First-principles data

Formula & Space group & Case & Functional & Volume [Å3/atom] & measured \\
\hline
4H-silicon carbide & P6$_3$mc, #186 & P63mc (form 1) before relaxation & Tersoff (force field) & 9.8 & SiC (R3m): volume = 10.33 Å³/atom (diffraction) \\